MS2 run on elemental silicon-I finished: atomic volume = 20.1 Å3/atom [measured: volume 20.02 Å³/atom (diffraction)]
PBE run on EuNi2Ge2 (I4/mmm), -1% uniaxial strain along [110] finished: atomic volume = 17.1 Å3/atom
GFN1-xTB (tight binding) run on ordered Zr0.25Ti0.75N (Pm-3m), ε_[001] = +1%, uniaxial finished: atomic volume = 9.5 Å3/atom
PBE+D3(BJ) run on InGaAlP3 (P3m1) finished: atomic volume = 22.1 Å3/atom
LDA run on GaAl3P3As (R3m), +1.2% uniaxial strain along [0001] finished: atomic volume = 20.7 Å3/atom
rev-vdW-DF2 run on ordered WSe0.25Te1.75 (P3m1), under biaxial strain of +1% in the (0001) plane finished: atomic volume = 25.2 Å3/atom
PET-MAD-S 1.6 (machine-learned potential) run on Ga2SbAs (P3m1) finished: atomic volume = 25.8 Å3/atom
CHGNet 0.3.0+D3(BJ) (machine-learned potential) run on Cs2InScBr6 (Fm-3m) finished: atomic volume = 38.6 Å3/atom
LDA run on Sr2HfSnO6 (I4/m), ε_[110] = +2%, uniaxial finished: atomic volume = 13.1 Å3/atom
rev-vdW-DF2 run on MoSO6 (Pmn21), under 1 GPa finished: atomic volume = 13.1 Å3/atom [measured: MoSO6 (C2/c) at ambient pressure: volume 14.02 Å³/atom (diffraction)]
PET-MAD-S 1.6 (machine-learned potential) run on ordered NiGa0.5Al0.5 (P4/mmm), under biaxial strain of +1% in the (110) plane finished: atomic volume = 11.9 Å3/atom
PET-OMat-S (machine-learned potential) run on A15 Nb3Au finished: atomic volume = 18.0 Å3/atom [measured: volume 17.66 Å³/atom (diffraction)]